First-principles data

According to PBEsol+D3(BJ), triclinic C₂₄H₁₅AsF₆O₈S₈ in P1̄ (remark: doubtful: it includes the strain energy of another functional's geometry) has a formation energy of -0.4 eV per atom.
According to HISS, hexagonal MnNiSi in P6₃/mmc has a magnetic moment of 1.3 μB per atom. Experimentally, MnNiSi (Pnma) has a net moment of 0.873 μB/atom.
According to r²SCAN, orthorhombic ordered CdS₀.₇₅Se₀.₂₅ in Pmc2₁ has a computed band gap of 1.5 eV.
At the PET-OMat-S (machine-learned potential) level, tetragonal Mg₄ScAg₅ in P4/mmm shows a bulk modulus of 64 GPa.
According to r2SCAN+D3(BJ)-ATM, Cs₂SnI₆ double perovskite has a volume of 45 Å³ per atom. Experimentally, it has a volume of 43.67 Å³/atom (293 K, diffraction).
At the r²SCAN level, trigonal In₂Al₂NAs₃ in P3m1 shows a formation energy of -0.2 eV per atom.
At the vdW-DF-cx+U level, Gd2Zn2Cu in C2/m shows a magnetic moment of 3.0 μB per atom.
According to mBEEF, Ru3Pt5 in Cmmm (remark: doubtful: it includes the strain energy of another functional's geometry) has a formation energy of 0.0 eV per atom.